crystal, symmetry, system, experimental value, theory, remark, result
3R-MoSSe, "R3m, No. 160", "freestanding sheet, thickness of 2 layers", "MoSSe (P3m1): band gap = 1.96 eV (film, 1 layer, 13 K, scanning tunnelling spectroscopy)", optB88-vdW, -, calculated band-gap energy 0.71 eV
AgAlS2, "P3m1, No. 156", -, volume = 18.14 Å³/atom (diffraction), PET-MAD-S 1.6 (machine-learned potential), -, volume 18.4 Å3/atom
Pt4S3Se4Te, "Pm, No. 6", -, -, PBE+D3(BJ), -, formation energy -0.40 eV atom⁻¹
CaRuO3, "I4/mcm, No. 140", -, -, MACE-MPA-0 (machine-learned potential), -, formation energy -1.91 eV atom⁻¹
InGaAsP, Pmc21, "(010) surface, 7.2 Å film", -, HSE06@PBE, -, electron affinity χ 3.59 eV
BaSn, "Cmcm, No. 63", "(1 0 0) surface plane, thickness t = 8.1 Å", -, MS2, doubtful: it includes the strain energy of another functional's geometry, γ_surf 0.77 J/m^2
In2PAs, "R3m, No. 160", "(11-20) surface plane, thickness t = 10.6 Å", -, rev-vdW-DF2, -, electron affinity χ 4.40 eV
WMoSe2S2, P-6m2, -, -, rev-vdW-DF2, -, unit cell dimension a 3.232 Å; unit-cell parameter c 12.74 Å